At the rev-vdW-DF2 level, helvite (Be3Mn4Si3O12S) shows a Mn spin magnetic moment ms of 3.91 Bohr magnetons.
At the AM05 level, LuMnO3 (space group P63cm, #185) shows a Mn spin magnetic moment ms of 3.01 Bohr magnetons. In experiments on LuMnO3 (P63cm), the ordered moment is 3.3 μB (for Mn, 10 K, neutron powder diffraction).
According to rVV10, MnAl2O4 spinel (space group Fd-3m) has a Mn spin magnetic moment ms of 3.86 Bohr magnetons. When it is measured, the ordered moment is 3.58 μB (spinel, for Mn, 4.2 K, tetrahedral site, inversion 0.042, not corrected for inversion, neutron diffraction).
According to vdW-DF2, BaMnO3 (space group P63mc, #186) has a Mn spin magnetic moment ms of 2.26 Bohr magnetons. Measurements on BaMnO3 (hexagonal, P63/mmc) find an ordered moment of 3 μB (for Mn, 1.8 K).